According to LC-ωPBE, hexagonal perovskite Ba5Ta4O15 (at the r²SCAN equilibrium geometry) has a computed Eg of 9.9 eV. Experimentally, it has a band gap of 3.98 eV (powder, UV-vis diffuse reflectance).
According to r2SCAN0, alpha-CuN3 has a volume per atom of 14 Å3/atom.
According to HSE, orthorhombic LaScO3 [Pnma] has a computed Eg of 5.9 eV. Measurements on LaScO3 (Pnma) find a band gap of 6.0 eV (onset of optical conductivity).
At the BLYP level, Ba2In2Se5 [Pbca] shows a volume per atom of 35 Å3/atom. In the lab, Ba2In2Se5 (Pbca) shows a volume of 30.57 Å³/atom (diffraction).
According to G0W0@r2SCAN, CsInTe2 [C2/c] (structure relaxed with r2SCAN+rVV10) has a computed Eg of 2.8 eV. Experimentally, CsInTe2 (I4/mcm) has a band gap of 2.16 eV.
According to GGA-PBEsol, Mo5Ge3 [P6_3/mcm] has an a-axis lattice constant of 7.378 angstrom.
According to revPBE, γ-InSe [R3m] (remark: it relaxed far from the starting structure) has an a-axis lattice constant of 4.132 angstrom and a c-axis length of 33.887 angstrom. As measured, InSe (R3m) has a = 4 Å (rhombohedral, X-ray diffraction).
According to HSE, cubic ZrW2O8 [P2_13] has a computed Eg of 5.2 eV. In the lab, it shows a band gap of 4.0 eV.